Mg6RhO8 (Fm-3m) by r2SCAN meta-GGA → theoretical energy band gap 0.17 eV
TaNaCl₆ (P312, No. 149) by r2SCAN+rVV10 → volume per atom 27.0 Å³/atom; vs expt.: TaNaCl6 (P21/c): volume = 26.33 Å³/atom (diffraction)
LuAsS (Pnma) by GGA-PBE → crystallographic density Dx 7.84 g/cm³, decomposition energy (negative if stable) -18 meV/atom, cohesive energy 4.87 eV/atom, D(EF) 0.01 per eV per atom
Ti2ZnH2 (I4/mmm) by r2SCAN+D3 → ΔHf -0.41 eV/atom
Ta₅B₄C (Pmmn, No. 59) by GGA-PBE → volume per atom 11.4 Å³/atom
CaCs₂Br₄ (I4/mmm, No. 139) by HSE06 hybrid DFT → theoretical energy band gap 5.51 eV
SnSr₂ (Fm3̄m, No. 225) by GGA-PBE → total magnetic moment per atom 0.00 μB/atom
Zn₂BiKTe₄ (P3̄m1, No. 164) by HSE06 hybrid DFT → volume per atom 33.2 Å³/atom
CsRhSn2S6 (C2/m) by GGA-PBE → total magnetic moment per atom 0.00 μB/atom
GdVWO6 (Pc) by r2SCAN meta-GGA → total magnetic moment per atom 0.00 μB/atom
CsBaCl3 (Imma) by GGA-PBE → volume per atom 41.4 Å³/atom
VRhO₄ (P2₁, No. 4) by HSE06 hybrid DFT → theoretical energy band gap 1.43 eV
AgBiS2 (P3121) by r2SCAN meta-GGA → volume per atom 23.3 Å³/atom; vs expt.: AgBiS2 (P-3m1): volume = 22.79 Å³/atom (diffraction)
Ti₂CaSe₄ (C2/m, No. 12) by r2SCAN meta-GGA → crystallographic density Dx 4.63 g/cm³, decomposition energy (negative if stable) 38 meV/atom, cohesive energy 4.68 eV/atom, D(EF) 0.24 per eV per atom
SrLaCoFeO6 (R-3) by r2SCAN+U → ΔHf -2.40 eV/atom
BeZnO₂ (Pmc2₁, No. 26) by GGA-PBE → ΔHf -2.02 eV/atom
PbCa₂SrO (Pmma, No. 51) by r2SCAN meta-GGA → total magnetic moment per atom 0.00 μB/atom
Na₃ZnO₅P (P2₁, No. 4) by r2SCAN meta-GGA → total magnetic moment per atom 0.00 μB/atom
BiLuF₆ (P6̄, No. 174) by HSE06 hybrid DFT → theoretical direct gap Eg^dir 7.21 eV
Cr₃LiO₈ (R3, No. 146) by r2SCAN meta-GGA → crystallographic density Dx 3.24 g/cm³, decomposition energy (negative if stable) 71 meV/atom, cohesive energy 4.85 eV/atom
Ca5Ge3H (I4/mcm) by GGA-PBE → crystallographic density Dx 3.19 g/cm³, decomposition energy (negative if stable) -9 meV/atom, cohesive energy 3.19 eV/atom, D(EF) 0.76 per eV per atom
Ag₂O (P3̄m1, No. 164) by GGA-PBE → total magnetic moment per atom 0.00 μB/atom
CaNaP (P4/nmm, No. 129) by GGA-PBE → ΔHf -0.73 eV/atom
MnF₂ (Pmn2₁, No. 31) by r2SCAN+U → maximum local moment m_max 4.29 μB, magnetisation μ0M 0.00 T, FM stabilisation energy against the most favourable competing order -11.6 meV per magnetic atom; vs expt.: MnF2 (rutile, P42/mnm): ordered moment = 5 μB (for Mn)
KRbIBr (R3m, No. 160) by GGA-PBE → volume per atom 44.7 Å³/atom
Co₂BaKO₄ (I4̄, No. 82) by HSE06 hybrid DFT → total magnetic moment per atom 0.12 μB/atom
Ag₂GdGe₂ (I4/mmm, No. 139) by r2SCAN meta-GGA → crystallographic density Dx 8.69 g/cm³, decomposition energy (negative if stable) 10 meV/atom, cohesive energy 3.90 eV/atom, D(EF) 0.21 per eV per atom
ThPbF₆ (P6̄m2, No. 187) by HSE06 hybrid DFT → theoretical direct gap Eg^dir 6.19 eV, crystallographic density Dx 7.99 g/cm³, decomposition energy (negative if stable) 85 meV/atom
SrAu2In (Cmcm) by GGA-PBE → volume per atom 24.9 Å³/atom
BiAuLu (P6₃/mmc, No. 194) by r2SCAN meta-GGA → total magnetic moment per atom 0.00 μB/atom
In₂Au₂Ag (P3̄m1, No. 164) by r2SCAN meta-GGA → crystallographic density Dx 11.45 g/cm³, decomposition energy (negative if stable) -3 meV/atom, cohesive energy 3.12 eV/atom, D(EF) 0.23 per eV per atom
CoIBr (Cc, No. 9) by r2SCAN+U+rVV10 → crystallographic density Dx 4.54 g/cm³, decomposition energy (negative if stable) 33 meV/atom